First-principles data

NiRuMo2 in Pmmm was studied in revTPSS, where its volume equals 13.7 Å³/atom.

Within DFT-HSE06, LaTi2PdRh in Fmm2 is found to have a volume of 20.2 Å³/atom.

Within DFT (LDA), NiAs-type ScTe in P6_3/mmc (ε_biax = +2% in the (11-20) plane) is found to have a volume of 24.5 Å³/atom.

Within optB86b-vdW, BiKSSe in R3m is found to have a volume of 28.6 Å³/atom.

TiHfCSb in P6_3mc was studied in DFT-HSE06, where its volume equals 16.0 Å³/atom.

TiSi2C3 in P6_3mc was studied in SOGGA11, where its volume equals 11.2 Å³/atom.

Within mBEEF, In2Au2Sn in P-3m1 is found to have a volume of 23.3 Å³/atom.

Within SCAN+rVV10, In2Sb2SeSTe4 in Cm is found to have a volume of 29.9 Å³/atom.

HfGe in Pnma was studied in DFT-r2SCAN, where its volume equals 18.2 Å³/atom.

high-pressure delta-V2O5 was studied in PET-MAD-S 1.6+D3(BJ) (machine-learned potential), where its volume equals 10.1 Å³/atom. Measurements on V2O5 (Pmmn) find a volume of 12.91 Å³/atom (diffraction).

Within SevenNet-l3i5 (machine-learned potential), HgLiAgSiS4 in I-4 is found to have a volume of 22.2 Å³/atom.

Sn2TiZr2Hf3 in Fmmm was studied in DFT-PBEsol, where its volume equals 20.6 Å³/atom.

RhMgRbH6 in F-43m was studied in r2SCAN+SOC, where its volume equals 11.5 Å³/atom.

Within DFT (LDA), Pb6SiO8 in F-43m is found to have a volume of 18.9 Å³/atom.

SrLi2Se2 in P-3m1 was studied in PET-MAD-S 1.6 (machine-learned potential), where its volume equals 23.2 Å³/atom.

Within DFT (LDA), SnSi3 in P-3m1 is found to have a volume of 22.6 Å³/atom.

Within DFT-HSE06, Ag5Al in P4/mmm (+1.5% uniaxial strain along [100]) is found to have a volume of 17.4 Å³/atom.

Hf2N2S in P63/mmc was studied in DFT-r2SCAN, where its volume equals 14.1 Å³/atom.

Ti2ZrSe6 in R-3 was studied in r2SCAN+D3(BJ), where its volume equals 23.1 Å³/atom.

Within DFT (LDA), K2CdGeTe4 in I-4 is found to have a volume of 35.0 Å³/atom.

Hg2CdTe3 in I-4m2 was studied in SOGGA, where its volume equals 34.0 Å³/atom.

Na3In2GaO6 in P-31m (-1% uniaxial strain along [0001]) was studied in DFT-PBEsol, where its volume equals 11.9 Å³/atom.

Within PET-OMAD-S (machine-learned potential), Al2CuPt in Fm-3m is found to have a volume of 13.6 Å³/atom.

Sn2Ag in Fm-3m was studied in r2SCAN+SOC, where its volume equals 25.4 Å³/atom.